Within r2SCAN, Ti2TaCN2 (space group Immm) is found to have a volume of 10.1 Å³/atom. Ni$_{3}$Mo$_{2}$N$_{4}$ (space group P2/m) was studied in r2SCAN, where its volume equals 9.7 Å³/atom. Within r²SCAN+U, NiGeWO$_{6}$ (space group P321) is found to have a volume of 9.9 Å³/atom. YHfGe$_{2}$N$_{5}$ (space group P3m1) was studied in r2SCAN, where its volume equals 12.1 Å³/atom. Within r2SCAN, Ta$_{3}$V (space group Pmm2) is found to have a volume of 17.2 Å³/atom. Within r2SCAN, Au2GaSi2 (space group P63/mmc) is found to have a volume of 18.1 Å³/atom. Within r2SCAN, HfNbMn$_{2}$ (space group Fm-3m) (treated as non-magnetic) is found to have a volume of 14.8 Å³/atom. Within r2SCAN, NaY$_{2}$RuO$_{6}$ (space group P2$_{1}$/c) is found to have a volume of 12.1 Å³/atom. Within r2SCAN, TiAu$_{8}$ (space group I4/mmm) is found to have a volume of 17.4 Å³/atom. Within r²SCAN+rVV10, CuMgMnPtSe$_{4}$ (space group P-1) is found to have a volume of 19.7 Å³/atom. Zn$_{2}$SnO$_{3}$(CO$_{3}$) (space group P1) was studied in r²SCAN+rVV10, where its volume equals 10.5 Å³/atom. Within r2SCAN, SrNbVO$_{6}$ (space group P2$_{1}$2$_{1}$2) is found to have a volume of 13.8 Å³/atom. ordered Sb$_{2}$Se$_{2.5}$S$_{0.5}$ (space group Pmn2$_{1}$) was studied in r²SCAN+rVV10, where its volume equals 27.5 Å³/atom. Within r2SCAN, Bi2O3 (space group P3121) is found to have a volume of 19.4 Å³/atom. Experimentally, Bi2O3 (P-421c) has a volume of 16.91 Å³/atom (diffraction). LiAc$_{2}$AgAs$_{2}$Te (space group R3m) was studied in r²SCAN+rVV10, where its volume equals 28.6 Å³/atom. NiN$_{2}$O$_{2}$F$_{4}$ (space group P2$_{1}$/c) was studied in r²SCAN+rVV10, where its volume equals 11.3 Å³/atom. YMnInO$_{5}$ (space group Pbam) was studied in r²SCAN+U, where its volume equals 11.9 Å³/atom. Sr$_{2}$Mg$_{3}$O$_{5}$ (space group Pmmn) was studied in r2SCAN, where its volume equals 13.0 Å³/atom. Within r²SCAN+rVV10, InSbO$_{4}$ (space group Cmmm) is found to have a volume of 12.2 Å³/atom. Cr2PoTe2 (space group C2/c) was studied in r2SCAN, where its volume equals 26.6 Å³/atom. Within r2SCAN, Ti$_{3}$MnZn$_{2}$C (space group Fd-3m) is found to have a volume of 13.8 Å³/atom. HfV$_{2}$O$_{5}$ (space group Cc) was studied in r²SCAN+U, where its volume equals 11.3 Å³/atom. BaPb$_{2}$ (space group P-3m1) was studied in r²SCAN+rVV10, where its volume equals 37.1 Å³/atom. Within r2SCAN, LaScHfO5 (space group Pbam) is found to have a volume of 13.8 Å³/atom.